r²SCAN+rVV10 and r²SCAN run on W3Se2S4 (P-6m2, no. 187) finished: vibrational frequency with the highest IR intensity = 253 1/cm, intensity of the strongest infrared line = 31.2 km/mol, total integrated IR intensity = 47.7 km/mol, ωLO,max = 433 1/cm
r2SCAN meta-GGA run on KLiS (P4/nmm) finished: specific heat capacity at constant volume cV (T = 298 K) = 0.866 J/(g K)
r2SCAN meta-GGA run on cubic perovskite rubidium magnesium fluoride finished: dE_g/dT at room temperature = -1.89 meV/K, zero-point renormalization of the band gap = -825 meV, total bandgap shift (zero-point + thermal) at room temperature = -1147 meV, band gap shift ΔEg at room temperature relative to 0 K = -322 meV, Tr(ε∞)/3 = 2.10
r2SCAN meta-GGA run on Li3AuO3 (P42/mnm, no. 136) finished: atomic volume = 10.6 A^3/atom; vs experiment: volume 10.60 Å³/atom (diffraction)
r2SCAN meta-GGA run on Ba4PdO6 (R-3c, no. 167), calculated at 300 K finished: median free path of the heat carriers = 21 nm, median heat-carrier speed = 2.2 km/s, median lifetime of heat-carrying phonons = 9.6 ps
HSE06 with spin–orbit coupling run on BaSrInNbO6 (F-43m), holes finished: Seebeck coefficient at 600 K and a carrier concentration of 1e+18 cm⁻³ = 817 μV K⁻¹, Seebeck coefficient at 600 K and a carrier concentration of 1e+19 cm⁻³ = 618 μV K⁻¹, Seebeck coefficient at 600 K and a carrier concentration of 1e+20 cm⁻³ = 420 μV K⁻¹, Seebeck coefficient at 600 K and a carrier concentration of 1e+21 cm⁻³ = 226 μV K⁻¹
r2SCAN meta-GGA run on Sr2SnO2Se2 (C2/m), at 300 K finished: lattice contribution to the thermal conductivity = 3.5 W/m-K, isotopically pure lattice thermal conductivity = 3.5 W/m-K, κ_lat (grain size 100 nm) = 2.6 W/m-K, lattice thermal diffusivity (D_lat) = 2.0 mm²/s, constant-volume heat capacity = 1.73 MJ/(m³ K), anharmonic phonon line width in % of frequency (heat-capacity-weighted average) = 2.1
r²SCAN+rVV10 run on GaS2 (P-1), at 600 K finished: frequency ω at which the normalized cumulative κL reaches 50% = 54 1/cm, frequency ω at which the normalized cumulative κL reaches 90% = 125 1/cm
r²SCAN+U run on Mn2FeSbO6 (P21/c, no. 14) finished: rms displacement u_rms of Mn along [100] at T = 298 K = 0.083 Å, RMS atomic displacement (Mn, b axis, 298 K) = 0.078 Å, 298 K rms displacement ⟨u_c²⟩^(1/2) of manganese atoms = 0.090 Å, rms displacement u_rms of Fe along [100] at T = 298 K = 0.065 Å, RMS atomic displacement (Fe, b axis, 298 K) = 0.062 Å, 298 K rms displacement ⟨u_c²⟩^(1/2) of iron atoms = 0.065 Å
r2SCAN meta-GGA run on CsGa3 (I-4m2, no. 119), calculated at 300 K finished: lattice contribution to the thermal conductivity = 1.6 W/m-K, isotopically pure lattice thermal conductivity = 1.6 W/m-K, κ_lat (grain size 100 nm) = 1.1 W/m-K, lattice thermal diffusivity (D_lat) = 1.0 mm²/s, constant-volume heat capacity = 1.54 MJ/(m³ K), anharmonic phonon line width in % of frequency (heat-capacity-weighted average) = 2.0
r2SCAN meta-GGA run on K3Cu3P2 (R-3m, no. 166), calculated at 300 K finished: third- to second-order force ratio F3/F2 in percent at classical thermal displacements = 25, percent 4-phonon contribution to τ⁻¹ of heat-carrying phonons = 26, percentage of κ_lat carried by phonon coherences = 15
HSE06 with spin–orbit coupling run on BiTeS (C2/m, no. 12), n-type carriers finished: Seebeck coefficient at 900 K and a carrier concentration of 1e+18 cm⁻³ = -142 μV K⁻¹, Seebeck coefficient at 900 K and a carrier concentration of 1e+19 cm⁻³ = -147 μV K⁻¹, Seebeck coefficient at 900 K and a carrier concentration of 1e+20 cm⁻³ = -164 μV K⁻¹, Seebeck coefficient at 900 K and a carrier concentration of 1e+21 cm⁻³ = -42 μV K⁻¹
r²SCAN with spin–orbit coupling run on M'-lutetium tantalate (P2/c, no. 13), hole transport finished: maximum power factor per unit relaxation time (PF/τ) at room temperature = 10 ×10¹⁰ W/(m K² s), maximum power factor per unit relaxation time (PF/τ) at 600 K = 22 ×10¹⁰ W/(m K² s), maximum power factor per unit relaxation time (PF/τ) at 900 K = 27 ×10¹⁰ W/(m K² s)
r²SCAN with spin–orbit coupling run on 3R-MoS2 (R3m) (remark: The undoped crystal's own electrons and holes change the coefficient by 10 μV/K or more up to 10¹⁸ per cm³ at 900 K, and the second set's often at heavier doping and lower temperature too. Those values hang on the gap, and on giving electrons and holes the same relaxation time. r2SCAN usually makes a gap too narrow. HSE06 gives these bands a gap of 1.41 eV) finished: equilibrium electron-hole pair density of the undoped crystal at 600 K = 8.1e+15 cm^-3, equilibrium electron-hole pair density of the undoped crystal at 900 K = 4.1e+17 cm^-3
r²SCAN+U and HSE06 run on La4Co3FeO12 (P-1) finished: optical permittivity ε_opt = 5.90, ionic permittivity = 20.8, optical refractive index = 2.43, optical birefringence = 0.103, R (below Eg) = 0.174, electronic part of the polarisability (αel) = 34.2 Å³ per formula unit
r2SCAN meta-GGA run on SrSc2Si3O10 (P21/m) finished: phonon cut-off frequency ν_max = 1100 1/cm, maximum ωLO(Γ) = 1100 1/cm, average phonon wavenumber = 466 1/cm, Debye characteristic temperature from the first moment of the phonon spectrum = 894 K, largest gap in the phonon spectrum = 112 1/cm, ZPVE = 86.7 meV/atom